[r2SCAN+rVV10] NiRhAl2 (R3m), in the unit cell of NiAgAl2: calculated energy band gap = 0.00 eV
[r²SCAN] Mg6ZnGa (I4/mmm): calculated energy band gap = 0.00 eV
[DD-RSH-CAM+SOC] germanium(IV) oxide (Cmc2_1): calculated energy band gap = 7.19 eV; vs lab value: GeO2 (rutile, P42/mnm): band gap 4.6 eV (single crystal, spectroscopic ellipsometry)
[r²SCAN] BaSi6N8O (Imm2): calculated energy band gap = 4.79 eV
[PBE0-1/3] BiSb3Se6 (Pm): calculated energy band gap = 1.20 eV
[HSE06] Mg3Zn4Te7 (R3m): calculated energy band gap = 2.31 eV
[PBEsol] MgScCoNi3 (R3m): calculated energy band gap = 0.00 eV
[HSE06] LiInSSe (I2_12_12_1): calculated energy band gap = 2.91 eV
[LMBJ] AuAlS2 (P3m1): calculated energy band gap = 1.86 eV
[LDA (VWN)] ZnRuGa (Pmmm): calculated energy band gap = 0.00 eV
[TM] gallium antimonate (F-43m): calculated energy band gap = 2.04 eV
[SCAN0] Sc3InAl2N6 (P-3m1): calculated energy band gap = 3.31 eV